N6NbTiZr4 in P3m1, O-for-N substitution (ON) (site 2 of 6), 1 out of 24 by r²SCAN (remark: doubtful: the cells may differ in a second way, such as a distortion that only some of them made, so their differences needn't come from the stated change) → density of states N(E) averaged over approximately E_F ± 0.4 eV 0.356 states/eV per atom
(11-20) WC-type HfS surface in P-6m2, d_slab = 6.7 Å by WC (remark: doubtful) → WF 3.70 eV
AgPd4Sr in F-43m, neutral Ag monovacancy (VAg), 24 atoms/cell by r²SCAN → mean outward relaxation of the nearest neighbours around the defect 0.009 Å, largest displacement of a host atom 0.140 Å
CoAu2Cu3Sn6 in P3m1, Ni substituting for Cu (next to 1 Co, 1 Cu and 6 Sn), 1 in 9 by HSE → density of states N(E) averaged over approximately E_F ± 0.4 eV 0.336 states/eV per atom
LaPt in Cmcm, neutral Pt monovacancy (VPt), 24 atoms/cell by r²SCAN → density of states N(E) averaged over approximately E_F ± 0.4 eV 0.721 states/eV per atom
As2BiSeY4 in P2/m, neutral Bi self-interstitial (Bi_i), 32 atoms/cell by GGA-PBEsol → density of states N(E) averaged over approximately E_F ± 0.4 eV 0.282 states/eV per atom
(001) PoRa surface in Fm-3m, d_slab = 14.6 Å by WC → calculated E_g^dir 1.534 eV
W4Mn in I4/m by GGA-PBEsol → calculated energy gap 0.00 eV
Ag3P11 in Cm, Pb-for-P substitution (PbP) (site 5 of 7), 1 out of 22 by MACE-MPA-0 (machine-learned potential) → ΔE_sub 0.74 eV
(11-20) KLaS2 surface in R-3m, d_slab = 10.6 Å by r²SCAN → calculated energy gap 2.55 eV; vs expt.: KLaS2 (R-3m): band gap = 3.82 eV (doped, band edge in photoluminescence excitation)
BiIn in I4/m by GGA-PBEsol → density of states N(E) averaged over approximately E_F ± 0.2 eV 0.529 states/eV per atom
Al2PAs in Pca21 by GGA-PBEsol → calculated energy gap 0.68 eV